Q: What does HSE06 hybrid DFT give for K3AuSn4 (Pmmn)?
A: The theoretical smallest direct gap is 0.90 eV.

Q: What does HSE06 hybrid DFT give for AgHg2GaF6 (P-1)?
A: The theoretical smallest direct gap is 3.10 eV.

Task: estimate the r2SCAN meta-GGA result for trigonal Cs2PtIrO6 (P-3m1, no. 164).
Answer: theoretical smallest direct gap 0.75 eV

Task: estimate the r2SCAN+D4 result for Pt2AuS2Cl2 (C2/m).
Answer: theoretical smallest direct gap 0.72 eV

Q: What does HSE06 hybrid DFT give for Li3(CN2)(N3) (P-1)?
A: The theoretical smallest direct gap is 5.43 eV.

Q: What does HSEsol give for K2PdS2 (Immm)?
A: The theoretical smallest direct gap is 2.83 eV and the density is 3.53 g/cc.

Task: estimate the r2SCAN+rVV10 result for trigonal LiCrVF6 (P-31c, no. 163).
Answer: theoretical smallest direct gap 0.79 eV

Q: What does HSE06 hybrid DFT give for monoclinic NaSbS2 (C2/m, no. 12)?
A: The theoretical smallest direct gap is 0.89 eV.
In experiments on NaSbS2 (alloy, Fm-3m), the smallest direct gap is 2.0 eV (film, optical absorption).

Q: What does HSE06 hybrid DFT give for rhombohedral WMoO6 (R3m, no. 160)?
A: The theoretical smallest direct gap is 3.48 eV and the density is 5.58 g/cc.

Task: estimate the HSE06 hybrid DFT result for rhombohedral LaAc3Te6 (R-3c, no. 167).
Answer: theoretical smallest direct gap 1.67 eV

Task: estimate the HSE06 hybrid DFT result for monoclinic Si3N4 (P2/m, no. 10).
Answer: theoretical smallest direct gap 5.03 eV
Experimentally, Si3N4 (Fd-3m) has a band gap of 5.05 eV.

Task: estimate the HSE06 hybrid DFT result for Mn2HfZrO6 (R3).
Answer: theoretical smallest direct gap 4.59 eV